Simulation summary

cubic double perovskite strontium aluminum niobate, +2.25% biaxial strain parallel to (111) by HSE (remark: doubtful: the result may have an error that comes from the set-up or the analysis) -> directionally averaged hole effective mass (harmonic mean) 1.204 m0
monoclinic Sr₂Mn₂CP₂ [C2/m, #12] by optB88-vdW (remark: doubtful: it includes the strain energy of another functional's geometry) -> ΔHf -0.78 eV/atom
Y2Cu2S [P-6m2] by HSE -> density of electronic states g(E) within roughly 0.2 eV on either side of the Fermi level 0.404 states/eV per atom
monoclinic Tl₂Cu₂SnSe₄ [C2/m, #12] by r²SCAN -> average volume per atom 24.2 Å^3/atom
rhombohedral Mg₃Ru₂In₂ [R3̄m, #166] by r²SCAN -> crystallographic density Dx 6.647 g/cm^3, average nearest-neighbour interatomic distance 2.750 Å, cell parameter a 4.589 Å, c-axis lattice parameter 20.74 Å, average of the 11 shortest interatomic distances from the Ru site 2.892 Å
Sc2PtPdGa2 [P-6m2] by SevenNet-l3i5 (machine-learned potential) -> shear modulus (VRH average) 21.78 GPa, VRH-averaged elastic modulus E 61.51 GPa, elastic constant C11 202.2 GPa, elastic constant C12 148.4 GPa, elastic constant C13 81.04 GPa, elastic constant C33 116.9 GPa
HfNi6Ge6 [P6/mmm], +0.75% biaxial strain in the (0001) plane by DFT-LDA -> density of electronic states g(E) within roughly 0.4 eV on either side of the Fermi level 0.589 states/eV per atom
orthorhombic TaMoRuCo₄Rh [Amm2, #38], uniaxial strain ε = -3% along [100] by r²SCAN -> theoretical energy gap 0.00 eV
In6Se5S [P3m1] by HSE06+D3(BJ) -> theoretical minimum direct band gap 1.197 eV
Ge3Sc2Se3Te3 [R3m] by r2SCAN+rVV10 -> ΔHf -0.75 eV/atom
tetragonal Cs₂GeCl₂At₂ [I4/mmm, #139] by r²SCAN -> bulk modulus B 15 GPa
GaTaO4 [P1] by HSE -> theoretical energy gap 4.51 eV; vs experimental value: GaTaO4 (P2/c): band gap 4.61 eV (powder, diffuse reflectance)